First-principles data

r²SCAN predicts that TiFe₂SiB [#63] has a largest atomic magnetic moment of 1.88 Bohr magnetons, a spontaneous magnetization of 0.81 T, an unsigned degree of spin polarisation at EF of 8 % and an E(lowest non-FM order) − E(FM) of 14 meV per magnetic atom.
r2SCAN+U gives lutetium iron garnet (Lu₃Fe₅O₁₂) a largest atomic magnetic moment of 3.97 Bohr magnetons, a spontaneous magnetization of 0.25 T and an E(lowest non-FM order) − E(FM) of -188 meV per magnetic atom. Experiment gives Lu3Fe5O12 (Ia-3d) a saturation magnetisation of 0.176 T (garnet, 298 K).
r2SCAN+U gives Mn2CrI7 [C2] a largest atomic magnetic moment of 4.52 Bohr magnetons, a spontaneous magnetization of 0.36 T and an E(lowest non-FM order) − E(FM) of 5.4 meV per magnetic atom.
r2SCAN+rVV10 gives NiMn2TiO6 [R3] a largest atomic magnetic moment of 3.91 Bohr magnetons, a spontaneous magnetization of 0.47 T and an E(lowest non-FM order) − E(FM) of -56 meV per magnetic atom.
r²SCAN gives MgCoNi [#156] a largest atomic magnetic moment of 1.86 Bohr magnetons, a spontaneous magnetization of 0.59 T, an unsigned degree of spin polarisation at EF of 52 % and an E(lowest non-FM order) − E(FM) of 12 meV per magnetic atom.
PBE gives tetragonal inverse Heusler Mn₂PtGa a largest atomic magnetic moment of 3.29 Bohr magnetons, a spontaneous magnetization of 0.18 T, an unsigned degree of spin polarisation at EF of 11 % and an E(lowest non-FM order) − E(FM) of -264 meV per magnetic atom.
r2SCANh gives trirutile-type MnSb₂O₆ a largest atomic magnetic moment of 4.18 Bohr magnetons, a spontaneous magnetization of 0.00 T and an E(lowest non-FM order) − E(FM) of -6 meV per magnetic atom. When MnSb2O6 (P321) is measured, the ordered moment is 4.12 μB (for Mn, 6 K, neutron powder diffraction). When MnSb2O6 (trigonal chiral layered, P321) is measured, the saturation moment per atom is 0.5444 μB (powder, in a saturating field, 2.4 K, pulsed-field magnetisation).
HSE06 predicts that Sr₂NbMoO₆ [#14] has a largest atomic magnetic moment of 1.52 Bohr magnetons, a spontaneous magnetization of 0.00 T and an E(lowest non-FM order) − E(FM) of -91 meV per magnetic atom.
r²SCAN gives ScNbGe [#139] a largest atomic magnetic moment of 0.18 Bohr magnetons, a spontaneous magnetization of 0.00 T, an unsigned degree of spin polarisation at EF of 0.0 % and an E(lowest non-FM order) − E(FM) of -4 meV per magnetic atom.
r²SCAN gives BaGa₂H [#156] a largest atomic magnetic moment of 0.16 Bohr magnetons, a spontaneous magnetization of 0.00 T, an unsigned degree of spin polarisation at EF of 0.0 % and an E(lowest non-FM order) − E(FM) of -34 meV per magnetic atom.
r²SCAN gives Fe₃Pd [#127] a largest atomic magnetic moment of 3.07 Bohr magnetons, a spontaneous magnetization of 2.04 T, an unsigned degree of spin polarisation at EF of 56 % and an E(lowest non-FM order) − E(FM) of 135 meV per magnetic atom.
r²SCAN gives FeVF₆ [#148] a largest atomic magnetic moment of 3.96 Bohr magnetons, a spontaneous magnetization of 0.35 T and an E(lowest non-FM order) − E(FM) of 31.7 meV per magnetic atom.